{"compound": "hexagonal zinc monosulfide", "space_group": "P63/mmc", "measured": "ZnS (zincblende, F-43m): formation enthalpy -206 kJ/mol, or -1.068 eV/atom (298.15 K)", "method": "rev-vdW-DF2", "ΔEf [eV atom⁻¹]": -0.63}
{"compound": "tetragonal CdMg2O4Zn", "space_group": "P4/mmm", "method": "PBE", "ΔEf [eV atom⁻¹]": -1.93}
{"compound": "orthorhombic C4Ta2TiV", "space_group": "Pmmm", "method": "PBEsol", "ΔEf [eV atom⁻¹]": -0.69}
{"compound": "trigonal C4Nb3Ti3", "space_group": "P3m1", "method": "MACE-MPA-0 (machine-learned potential)", "ΔEf [eV atom⁻¹]": -0.56}
{"compound": "orthorhombic HfPb2S6Ti", "space_group": "Amm2", "method": "rSCAN", "remark": "doubtful: it includes the strain energy of another functional's geometry", "ΔEf [eV atom⁻¹]": -1.13}
{"compound": "β-Si3N4", "space_group": "P63/m", "measured": "formation enthalpy -828 kJ/mol (powder, 298.15 K, fluorine combustion calorimetry)", "method": "PBE+D3", "remark": "doubtful: it includes the strain energy of another functional's geometry", "ΔEf [eV atom⁻¹]": -1.15}
{"compound": "tetragonal FHTi2", "space_group": "P-4m2", "method": "PBEsol", "ΔEf [eV atom⁻¹]": -1.14}
{"compound": "NiCu3Al", "space_group": "R3m", "method": "PET-OMat-S (machine-learned potential)", "ΔEf [eV atom⁻¹]": -0.01}
{"compound": "cubic MnPb", "space_group": "P213", "method": "PBEsol", "ΔEf [eV atom⁻¹]": 0.53}
{"compound": "rhombohedral AsB2N", "space_group": "R3m", "method": "r2SCAN", "remark": "doubtful: it includes the strain energy of another functional's geometry", "ΔEf [eV atom⁻¹]": 0.08}
{"compound": "Mo4Se3Te5", "space_group": "Pm", "method": "LDA", "remark": "doubtful: it includes the strain energy of another functional's geometry", "ΔEf [eV atom⁻¹]": -0.37}
{"compound": "orthorhombic H2SnZr", "space_group": "Pmm2", "method": "PET-OMat-S (machine-learned potential)", "remark": "doubtful: it relaxed to a cell whose proportions differ from the given one's by over 8%", "ΔEf [eV atom⁻¹]": -0.01}
{"compound": "rhombohedral Ge4SeTe3", "space_group": "R3m", "method": "PET-OMat-S (machine-learned potential)", "ΔEf [eV atom⁻¹]": -0.13}
{"compound": "cubic SeTe", "space_group": "F-43m", "method": "revTPSS", "remark": "doubtful: it includes the strain energy of another functional's geometry", "ΔEf [eV atom⁻¹]": 0.54}
{"compound": "MnRu3B2C2", "space_group": "P-6m2", "method": "PBEsol", "remark": "doubtful: it includes the strain energy of another functional's geometry", "ΔEf [eV atom⁻¹]": 0.14}
{"compound": "Cu3S2Se", "space_group": "P3m1", "method": "PBEsol", "remark": "doubtful: it includes the strain energy of another functional's geometry", "ΔEf [eV atom⁻¹]": -0.16}